{"compound": "double perovskite WCdSr2O6", "space_group": "P21/c", "method": "HSE06 hybrid DFT", "calculated least direct gap [eV]": 4.75}
{"compound": "Pb2RbBr5", "space_group": "I4/mcm", "experimental value": "optical gap = 3.51 eV (tetragonal layered, powder, optical absorption spectroscopy)", "method": "HSE06 hybrid DFT", "calculated least direct gap [eV]": 3.96, "calculated band gap with spin-orbit coupling [eV]": 3.22}
{"compound": "V2Gd2O2Se3", "space_group": "R-3m", "method": "HSE06 hybrid DFT", "calculated least direct gap [eV]": 2.87, "calculated band gap with spin-orbit coupling [eV]": 2.59}
{"compound": "Al2CuAgO4", "space_group": "P-6m2", "method": "HSE06 hybrid DFT", "calculated least direct gap [eV]": 3.45, "calculated band gap with spin-orbit coupling [eV]": 2.44, "density [g/cm³]": 5.72, "energy above competing phases [meV/atom]": 39}
{"compound": "BaO", "space_group": "P4/nmm", "experimental value": "BaO (NaCl type, Fm-3m): smallest direct gap = 3.98 eV (single crystal, 2 K, direct gap at X point)", "method": "HSE06 hybrid DFT", "calculated least direct gap [eV]": 4.91}
{"compound": "Hf2CdCaO6", "space_group": "R3", "method": "HSE06 hybrid DFT", "calculated least direct gap [eV]": 4.78}
{"compound": "NdCaCsTe3", "space_group": "Pmmn", "method": "HSE06 hybrid DFT", "remark": "4f levels left out", "calculated least direct gap [eV]": 1.85, "calculated band gap with spin-orbit coupling [eV]": 1.58}
{"compound": "Li5SbTe", "space_group": "P4/mmm", "method": "HSE06+D3", "calculated least direct gap [eV]": 2.10, "calculated band gap with spin-orbit coupling [eV]": 1.24, "density [g/cm³]": 3.78, "energy above competing phases [meV/atom]": 34}
{"compound": "CoLa2LiO6", "space_group": "I4/m", "method": "HSE06 hybrid DFT", "calculated least direct gap [eV]": 1.60}
{"compound": "Al2InZnAsSe4", "space_group": "P1", "method": "HSE06 hybrid DFT", "calculated least direct gap [eV]": 2.60, "calculated band gap with spin-orbit coupling [eV]": 2.51}
{"compound": "Al2InF9", "space_group": "P321", "method": "HSE06 hybrid DFT", "calculated least direct gap [eV]": 8.01}
{"compound": "Sr6WO6F6", "space_group": "R-3", "method": "HSE06 hybrid DFT", "calculated least direct gap [eV]": 5.11, "calculated band gap with spin-orbit coupling [eV]": 5.01}
{"compound": "CdZnNH2F3", "space_group": "Cmc21", "method": "HSE06 hybrid DFT", "calculated least direct gap [eV]": 4.12, "calculated band gap with spin-orbit coupling [eV]": 4.09, "density [g/cm³]": 4.12, "energy above competing phases [meV/atom]": 33}
{"compound": "TbLiP4O12", "space_group": "C2/c", "method": "HSE06 hybrid DFT", "remark": "4f levels left out", "calculated least direct gap [eV]": 8.13}
{"compound": "CdAg2SiS4", "space_group": "Pmn21", "experimental value": "band gap = 2.56 eV (powder, diffuse reflectance)", "method": "HSE06 hybrid DFT", "calculated least direct gap [eV]": 2.21, "calculated band gap with spin-orbit coupling [eV]": 2.20}
{"compound": "Sr4Ce4O11(O2)", "space_group": "Pm", "method": "r²SCANh", "calculated least direct gap [eV]": 3.64, "calculated band gap with spin-orbit coupling [eV]": 3.44, "density [g/cm³]": 5.75, "energy above competing phases [meV/atom]": 40}
{"compound": "AlOsFeTa", "space_group": "F-43m", "method": "HSE06 hybrid DFT", "calculated least direct gap [eV]": 1.50, "calculated band gap with spin-orbit coupling [eV]": 1.14}
{"compound": "AlLiGeSiN4", "space_group": "Pc", "method": "r2SCAN meta-GGA", "calculated least direct gap [eV]": 4.36}
{"compound": "BeMg2Te3", "space_group": "Cmc21", "method": "HSE06 hybrid DFT", "calculated least direct gap [eV]": 3.55}
{"compound": "Bi8Ge3O18", "space_group": "P1", "method": "HSE06 hybrid DFT", "calculated least direct gap [eV]": 3.29}
{"compound": "SnMgNaPS", "space_group": "P63mc", "method": "HSE06 hybrid DFT", "calculated least direct gap [eV]": 2.16}
{"compound": "Mg3CaO4", "space_group": "R-3m", "method": "HSE06 hybrid DFT", "calculated least direct gap [eV]": 6.08}
{"compound": "Hf2AlTlO7", "space_group": "Cmcm", "method": "r²SCAN+rVV10", "calculated least direct gap [eV]": 0.91}
{"compound": "SrS2", "space_group": "Pa-3", "experimental value": "SrS2 (C2/c): band gap = 2.47 eV (nanostructure, diffuse reflectance)", "method": "HSE06 hybrid DFT", "calculated least direct gap [eV]": 3.65, "calculated band gap with spin-orbit coupling [eV]": 3.57}